Simulation summary

compound & symmetry & functional & result & experiment \\
\hline
monoclinic Rb$_3$Pt$_2$Sc$_3$S$_{10}$ & Cm, No. 8 & r2SCAN+rVV10 & formation enthalpy -1.48 eV atom⁻¹ & - \\
trigonal ordered Na$_{0.5}$Li$_{0.5}$AuP & P-3m1, No. 164 & PBE & formation enthalpy -0.33 eV atom⁻¹ & - \\
rhombohedral Gd$_2$RhPd$_3$Sn$_2$ & R3m, No. 160 & PBE & shear modulus 14.9 GPa; elastic modulus 43 GPa & - \\
LuAlTeO6 & P312 & HSE06 & average volume per atom 11.5 Å³/atom & - \\
orthorhombic Ba$_4$Fe$_4$O$_{11}$ & Cmmm, No. 65 & r²SCAN & net magnetization 0.00 μ_B/atom & - \\
rhombohedral RbBiS$_2$ & R-3m, No. 166 & HSEsol & net magnetization 0.00 μ_B/atom & - \\
LiNbN2 & Pmma & r²SCAN & ρ 4.57 g cm⁻³ & - \\
LaMnO3 & R-3c & PBE & maximum magnetic moment on an individual atom 3.28 Bohr magnetons; spontaneous magnetization 0.77 T; absolute spin polarisation at the Fermi level 92 %; energy advantage of parallel spin alignment over the best alternative arrangement 31 meV per magnetic atom & LaMnO3 (orthorhombic, Pnma): ordered moment 3.7 μB (for Mn, 4.2 K) \\
hexagonal RbCd(CO$_3$)F & P-6c2, No. 188 & HSE06 & calculated direct gap E$_g$^dir 5.00 eV & band gap 5.35 eV (optical absorption edge) \\
hexagonal Li$_3$(SO$_4$)Br & P6$_3$mc, No. 186 & PBE & net magnetization 0.00 μ_B/atom & - \\
orthorhombic CsCu$_2$Br$_3$ & Cmcm, No. 63 & r²SCAN & ρ 4.71 g cm⁻³; decomposition energy (negative if stable) -17 meV atom⁻¹; energy of cohesion 3.02 eV atom⁻¹ & - \\
tetragonal Th$_3$MnSb$_4$N$_2$ & P4mm, No. 99 & r²SCAN & maximum magnetic moment on an individual atom 4.05 Bohr magnetons; spontaneous magnetization 0.00 T; absolute spin polarisation at the Fermi level 0.0 %; energy advantage of parallel spin alignment over the best alternative arrangement -214 meV per magnetic atom & - \\
monoclinic Cs$_2$TlSrBr$_5$ & P2$_1$/m, No. 11 & r²SCAN & net magnetization 0.00 μ_B/atom & - \\
rhombohedral NaNbWO$_6$ & R3, No. 146 & DD-r2SCANH with spin-orbit coupling & offset of the lowest direct gap above the band gap computed with DD-r²SCANH 0.03 eV & - \\
hexagonal Pt$_2$Si$_3$ & P6$_3$/mmc, No. 194 & r²SCAN & formation enthalpy -0.54 eV atom⁻¹ & - \\
tetragonal LiMn$_2$Ge & P4/mmm, No. 123 & r²SCAN & ρ 5.45 g cm⁻³; energy of cohesion 3.16 eV atom⁻¹; DOS at the Fermi level 0.47 per eV per atom & - \\